Calculated properties

Calculations on Sc2In3AlN6 (scandium indium aluminum nitride) in P3m1 with PET-MAD-S 1.6 (machine-learned potential) yield a shear modulus (Hill average) of 122.1 GPa, a Young's modulus (Hill average) of 305.9 GPa, an elastic constant C11 of 385.0 GPa, an elastic constant C12 of 137.0 GPa, an elastic constant C13 of 97.30 GPa and an elastic constant C33 of 425.0 GPa.
With MACE-MPA-0 (machine-learned potential), we obtain for HfZrTiSiO8 in I-4m2 a shear modulus (Hill average) of 70.07 GPa, a Young's modulus (Hill average) of 188.2 GPa, an elastic constant C11 of 345.3 GPa, an elastic constant C12 of 77.31 GPa, an elastic constant C13 of 138.7 GPa and an elastic constant C33 of 418.4 GPa.
With MACE-MPA-0 (machine-learned potential), we obtain for NaLiTa2O6 (sodium lithium tantalum oxide) in R3 a shear modulus (Hill average) of 70.67 GPa, a Young's modulus (Hill average) of 172.7 GPa, an elastic constant C11 of 200.6 GPa, an elastic constant C12 of 41.05 GPa, an elastic constant C13 of 60.77 GPa and an elastic constant C33 of 206.3 GPa.
Calculations on MgInPO5 in P21/c with MACE-MPA-0 (machine-learned potential) yield a shear modulus (Hill average) of 22.01 GPa, a Young's modulus (Hill average) of 58.75 GPa, a highest zone-centre vibration of the computed cell of 1039 cm⁻¹, a Poisson's ratio (Hill average) of 0.335, a longitudinal speed of sound in a polycrystal of 4.769 km/s and a transverse speed of sound in a polycrystal of 2.378 km/s.
With MACE-MPA-0+D3(BJ) (machine-learned potential), we obtain for MgZn3Sn2Si2O12 in R3 a shear modulus (Hill average) of 46.58 GPa, a Young's modulus (Hill average) of 126.8 GPa, an elastic constant C11 of 311.7 GPa, an elastic constant C12 of 136.6 GPa, an elastic constant C13 of 71.98 GPa and an elastic constant C33 of 222.2 GPa.
Calculations on Pb4SOSeTe in P2/m with PBE (remark: doubtful) yield a shear modulus (Hill average) of 19.56 GPa, a Young's modulus (Hill average) of 49.89 GPa, a Poisson's ratio (Hill average) of 0.275, a longitudinal speed of sound in a polycrystal of 2.810 km/s, a transverse speed of sound in a polycrystal of 1.565 km/s and an elastic Debye temperature of 170.6 K.
Calculations on the Co-Pd-Ni compound CoPd2Ni in Pmm2 with MACE-MPA-0 (machine-learned potential) yield a shear modulus (Hill average) of 68.44 GPa, a Young's modulus (Hill average) of 182.4 GPa, a Poisson's ratio (Hill average) of 0.333, a longitudinal speed of sound in a polycrystal of 5.164 km/s, a transverse speed of sound in a polycrystal of 2.586 km/s and an elastic Debye temperature of 363.5 K.
With PET-OMAD-S (machine-learned potential), we obtain for Ti3Ta3Ru4Cu2 in P-3m1 a shear modulus (Hill average) of 42.54 GPa, a Young's modulus (Hill average) of 119.3 GPa, an elastic constant C11 of 296.7 GPa, an elastic constant C12 of 163.0 GPa, an elastic constant C13 of 151.6 GPa and an elastic constant C33 of 313.2 GPa.
With SevenNet-0 (machine-learned potential), we obtain for Cu2AlInSn2O8 in C2/m a shear modulus (Hill average) of 24.84 GPa, a Young's modulus (Hill average) of 69.98 GPa, a highest zone-centre vibration of the computed cell of 572.9 cm⁻¹ and an energy of mixing from CuInSnO4 and CuAlSnO4 in the Imma structure of 9.608 meV/atom.
With PET-OMat-S+D3(BJ) (machine-learned potential), we obtain for In2SeS in P63mc a shear modulus (Hill average) of 15.50 GPa, a Young's modulus (Hill average) of 40.07 GPa, an elastic constant C11 of 71.55 GPa, an elastic constant C12 of 28.06 GPa, an elastic constant C13 of 16.31 GPa and an elastic constant C33 of 40.46 GPa.
With revPBE, we obtain for rock-salt NaF a shear modulus (Hill average) of 25.89 GPa, a Young's modulus (Hill average) of 63.30 GPa, an elastic constant C11 of 73.64 GPa, an elastic constant C12 of 20.24 GPa, an elastic constant C44 of 25.36 GPa and a Poisson's ratio (Hill average) of 0.223. When NaF (Fm-3m) is measured, the shear modulus is 31 GPa (rocksalt), the Young's modulus is 76 GPa, the C11 is 97 GPa (NaCl type, single crystal, 300 K), the C12 is 24.4 GPa (single crystal, 298 K), the C44 is 27.94 GPa (single crystal, 300 K) and the Poisson's ratio is 0.24 (cubic, polycrystal, 293 K).
Calculations on WMoGeSi3 in Amm2 with SevenNet-l3i5 (machine-learned potential) yield a shear modulus (Hill average) of 94.21 GPa and a Young's modulus (Hill average) of 246.7 GPa.
Calculations on HfWCN in P31m with PET-OMAD-S (machine-learned potential) yield a shear modulus (Hill average) of 175.4 GPa, a Young's modulus (Hill average) of 436.3 GPa, a highest zone-centre vibration of the computed cell of 716.0 cm⁻¹ and an energy of mixing from HfWN2 and HfWC2 in the P-6m2 structure of -85.23 meV/atom.
With MACE-MPA-0 (machine-learned potential), we obtain for the Cr-Mo compound CrMo3 in Fm-3m a shear modulus (Hill average) of 107.9 GPa, a Young's modulus (Hill average) of 289.3 GPa, a highest zone-centre vibration of the computed cell of 223.6 cm⁻¹, an energy of mixing from Cr and Mo in the Im-3m structure of 62.66 meV/atom, a Poisson's ratio (Hill average) of 0.341 and a longitudinal speed of sound in a polycrystal of 6.817 km/s.
With PET-OMat-S (machine-learned potential), we obtain for YSc2N3 (yttrium scandium nitride) in P-3m1 a shear modulus (Hill average) of 133.9 GPa, a Young's modulus (Hill average) of 320.9 GPa, an elastic constant C11 of 356.1 GPa, an elastic constant C12 of 92.93 GPa, an elastic constant C13 of 80.85 GPa and an elastic constant C33 of 373.2 GPa.
With SevenNet-l3i5 (machine-learned potential), we obtain for the Mn-Fe compound MnFe6 in C2/m a shear modulus (Hill average) of 95.47 GPa, a Young's modulus (Hill average) of 259.2 GPa, a Poisson's ratio (Hill average) of 0.357, a longitudinal speed of sound in a polycrystal of 7.086 km/s, a transverse speed of sound in a polycrystal of 3.338 km/s and an elastic Debye temperature of 506.1 K.
Calculations on In2AlGaP2As2 in Fmm2 with PET-OMAD-S+D3(BJ) (machine-learned potential) yield a shear modulus (Hill average) of 31.54 GPa, a Young's modulus (Hill average) of 82.35 GPa, an energy of mixing from InGaPAs and InAlPAs in the Pmm2 structure of 1.055 meV/atom, a Poisson's ratio (Hill average) of 0.305, a Vickers hardness (empirical estimate) of 4.763 GPa and a longitudinal speed of sound in a polycrystal of 4.848 km/s.
Calculations on MgCdZnO3 (magnesium cadmium zinc oxide) in Cm with SevenNet-0 (machine-learned potential) yield a shear modulus (Hill average) of 32.49 GPa, a Young's modulus (Hill average) of 88.85 GPa, a Poisson's ratio (Hill average) of 0.367, a longitudinal speed of sound in a polycrystal of 5.547 km/s, a transverse speed of sound in a polycrystal of 2.540 km/s and an elastic Debye temperature of 355.8 K.
With PBEsol, we obtain for Cd3HgSTe3 in P3m1 a shear modulus (Hill average) of 13.50 GPa, a Young's modulus (Hill average) of 36.77 GPa, an elastic constant C11 of 62.78 GPa, an elastic constant C12 of 37.10 GPa and an elastic constant C13 of 31.28 GPa.
Calculations on Pd2GeSi in Pmn2_1 with PET-OMAD-S (machine-learned potential) yield a shear modulus (Hill average) of 53.61 GPa and a Young's modulus (Hill average) of 143.4 GPa.
Calculations on Al8As7P in P3m1 with SevenNet-l3i5 (machine-learned potential) yield a shear modulus (Hill average) of 31.85 GPa, a Young's modulus (Hill average) of 82.69 GPa, a highest zone-centre vibration of the computed cell of 388.0 cm⁻¹, an energy of mixing from AlAs and AlP in the P63mc structure of 0.472 meV/atom, a Poisson's ratio (Hill average) of 0.298 and a Vickers hardness (empirical estimate) of 4.809 GPa.
Calculations on Ga2Al2As3P in Fmm2 with PET-OMat-S (machine-learned potential) yield a shear modulus (Hill average) of 41.21 GPa, a Young's modulus (Hill average) of 102.6 GPa, an energy of mixing from GaAlAs2 and GaAlP2 in the P-4m2 structure of 3.588 meV/atom, a Poisson's ratio (Hill average) of 0.245, a Vickers hardness (empirical estimate) of 6.222 GPa and a longitudinal speed of sound in a polycrystal of 5.476 km/s.
With PET-OMat-S (machine-learned potential), we obtain for GaAl3B2As6 in Cm a shear modulus (Hill average) of 49.35 GPa, a Young's modulus (Hill average) of 122.5 GPa, a highest zone-centre vibration of the computed cell of 585.7 cm⁻¹, a Poisson's ratio (Hill average) of 0.241, a Vickers hardness (empirical estimate) of 7.452 GPa and a longitudinal speed of sound in a polycrystal of 5.812 km/s.
With PET-OMAD-S (machine-learned potential), we obtain for Sc3In3AlGaN8 in Cm a shear modulus (Hill average) of 109.3 GPa, a Young's modulus (Hill average) of 277.0 GPa, a highest zone-centre vibration of the computed cell of 637.8 cm⁻¹, a Poisson's ratio (Hill average) of 0.267, a longitudinal speed of sound in a polycrystal of 7.317 km/s and a transverse speed of sound in a polycrystal of 4.123 km/s.